First-principles data

compound  space group  system  method  remark  result  expt.
monoclinic TiMnO4  P2/c, No. 13  -  HISS  not the ground state  electron effective mass 1.13 electron masses  -
TiAl3-type TaPd3  -  Pt replacing Pd (site 2 of 2), 1 in 27  DFT-HSE06  -  substitution energy -0.5 eV  -
LaPt5Sb  P-1  neutral La vacancy (20-fold site), 42-atom cell, from the pure elements  PET-MAD-S 1.6 (machine-learned potential)  -  formation energy 6.0 eV  -
tetragonal Cr2C  I4/mcm, No. 140  -  DFT-r2SCAN  -  volume 9 Å³ per atom  -
rhombohedral Y3GaN  R-3m, No. 166  Si replacing Ga, 1 in 7  r2SCAN+rVV10  -  density of states within about 0.4 eV of the Fermi level 0.385 states/eV per atom  -
monoclinic TiNiAl6  C2/m, No. 12  (010) surface plane, 9.8 Å film  DFT-r2SCAN  -  density of states within about 0.2 eV of the Fermi level 0.532 states/eV per atom  -
cubic SrAg5  F-43m, No. 216  Zr replacing Sr, 1 in 4  DFT-HSE06  -  density of states within about 0.4 eV of the Fermi level 0.363 states/eV per atom  -
monoclinic Hf2TiVTe8  C2/m, No. 12  -  r2SCAN+D3(BJ)  -  density of states within about 0.4 eV of the Fermi level 0.368 states/eV per atom; spin polarisation near the Fermi level 40.04 %; largest spin moment on one atom 1.781 μB  -
cubic Mg2RuH6  Fm-3m, No. 225  -  DFT-r2SCAN  -  formation energy -0.4 eV per atom  -
6H-ZnS  P63mc, No. 186  Pd replacing Zn (site 3 of 3), 1 in 18  DFT-PBEsol  doubtful: the moment doesn't fit the electron count, so bands are partly filled on this k-mesh  theoretical widest gap near the Fermi level 1.036 eV; theoretical gap between filled and empty levels 0.000 eV  undoped ZnS (6H, P63mc): band gap = 3.84 eV
BaMg2AgZn  I4mm  (100) surface, 4.6 Å film  MS0  doubtful: it includes the strain energy of another functional's geometry  surface energy 0.7 J/m²  -
Rh6NiAl5  Cmmm  (010) surface, 6.3 Å film  HISS  -  theoretical band gap 0.0 eV  -
trigonal Sc3Rh2  P-3m1, No. 164  -  DFT-PBEsol  -  bulk modulus 111 GPa  -
rhombohedral NaYTl2Cl6  R-3, No. 148  -  PET-OMat-S (machine-learned potential)  -  formation energy -1.9 eV per atom  -
trigonal CoS  P-3m1, No. 164  Fe replacing Co, 1 in 18  DFT-r2SCAN  -  lattice constant a 3.304 Å; lattice constant c 5.210 Å; mean distance from the doped site to its 8 nearest neighbours 2.379 Å; change in volume per atom -0.081 %  -
In2GaTeSe2  Cm  sheet, 1 layer  SG4  doubtful  ionization energy 5.4 eV  -
triclinic CrVMoO7  P-1, No. 2  -  DFT-HSE06  -  lattice constant a 5.524 Å; lattice constant b 6.613 Å; lattice constant c 7.847 Å  a = 5.531, b = 6.585, c = 7.864 Å (high-resolution X-ray powder diffraction, on the paper's own axes)
monoclinic Ge  C2/m, No. 12  -  DFT-r2SCAN  -  density of states within about 0.4 eV of the Fermi level 0.446 states/eV per atom  -
cubic BeSe2  Pa-3, No. 205  -  DFT-HSE06  -  volume 17 Å³ per atom  -
monoclinic YSc4AlN6  C2/m, No. 12  -  HISS  doubtful: the cell's symmetry or starting geometry may have kept it from a lower structure  theoretical band gap 1.8 eV  -
rhombohedral Bi2Te3  R-3m  S substituting for Te (3-fold site), 1 in 21  PET-OMAD-S+D3(BJ) (machine-learned potential)  -  substitution energy -0.3 eV  -
monoclinic PdNb2Se3S3  Cm, No. 8  -  HSE06+D3(BJ)  doubtful: it includes the strain energy of another functional's geometry  formation energy -0.9 eV per atom  -
orthorhombic NbV2W9  Immm, No. 71  -  PET-MAD-S 1.6 (machine-learned potential)  -  shear modulus (Hill average) 104.3 GPa; Young's modulus (Hill average) 269.0 GPa; Poisson's ratio (Hill average) 0.290; longitudinal speed of sound in a polycrystal 4.651 km/s; transverse speed of sound in a polycrystal 2.531 km/s; elastic Debye temperature 335.6 K  -
orthorhombic YSc2InN4  Cmmm, No. 65  Ge replacing In, 1 in 6  r2SCAN+D3(BJ)  doubtful  substitution energy 1.2 eV  -